Calculated properties

crystal, symmetry, system, method, result, lab value
GaSiS, "R-3m, No. 166", -, HSE06, calculated least direct gap 1.85 eV, -
Li₄MgAs₂, "R3m, No. 160", -, HSE06, calculated band gap 1.71 eV, -
NaFeS₂, "R-3m, No. 166", -, r2SCAN, density 3.24 g/cm³; cohesive energy 3.74 eV/atom, -
Ta₅NiGa₂, "I4/mcm, No. 140", -, r2SCAN, density 14.21 g/cm³; energy above competing phases 41 meV/atom; cohesive energy 6.55 eV/atom; states at Fermi level 0.68 per eV per atom, -
Mn₂O₃, "Cc, No. 9", -, HSE06, band gap by HSE06 1.50 eV, "Mn2O3 (ζ, perovskite, P-1): band gap 0.45 eV (direct)"
HgF₂, "Pnma, No. 62", -, r2SCAN, formation energy -1.53 eV per atom, "HgF2 (fluorite (C1), Fm-3m): formation enthalpy -422.6 kJ/mol (298.15 K)"
Sr₂(SeO₃)(SeO₄), "P-1, No. 2", -, r2SCANh, volume 15.4 Å³ per atom, -
Lu3O4Cl, P4/mmm, -, r2SCAN, volume 15.8 Å³ per atom, -
BiO₂, "C2/c, No. 15", -, vdW-DF-cx, volume 14.2 Å³ per atom, volume 13.98 Å³/atom (diffraction)
NaTaN₂, "R-3m, No. 166", -, HSE06, calculated least direct gap 2.92 eV, -
W₂CoBeSi₂, "Ama2, No. 40", -, r2SCAN, shear modulus 166 GPa; Young's modulus 415 GPa, -
LaPt₂As₂, "P4/nmm, No. 129", -, r2SCAN, net magnetic moment 0.00 μB per atom, -
K₃Ag₃Sb₂, "R-3m, No. 166", -, r2SCAN+rVV10, density 4.72 g/cm³; energy above competing phases -15 meV/atom; cohesive energy 2.63 eV/atom, -
Li2ThF6, P321, -, PBE0, volume 11.4 Å³ per atom, -
Na₂Sr₂OTe₂, "I4/mmm, No. 139", -, r2SCAN+rVV10, formation energy -1.89 eV per atom, -
FrBaCl₃, "I4/mcm, No. 140", -, DD-r2SCANH with spin-orbit coupling, calculated band gap 8.09 eV, -
HfB₄, "P4/mbm, No. 127", -, PBE, volume 9.3 Å³ per atom, -
SrCaMnSb₂, "Pna2₁, No. 33", -, r2SCAN, calculated band gap 0.81 eV, -
BaPtSb, "Pnma, No. 62", -, r2SCAN, volume 26.4 Å³ per atom, -
LaAuSn, "P-6m2, No. 187", spin-paired calculation, r2SCAN, bulk modulus 58 GPa, -
Au₂BrCl, "I4₁md, No. 109", -, HSE06, calculated band gap 2.28 eV, -
LiNi₂FeO₄, "P2/c, No. 13", -, r2SCAN+U, formation energy -1.59 eV per atom, -
BaWO₄, "I-42m, No. 121", -, PBE, formation energy -2.63 eV per atom, BaWO4 (I41/a): formation enthalpy -1703 kJ/mol (298 K)
TlLu(PO4)2, C2/m, compare: mixture, PBE, volume in PBE 13.83 Å³ per atom; formation energy in PBE -2.236 eV per atom, -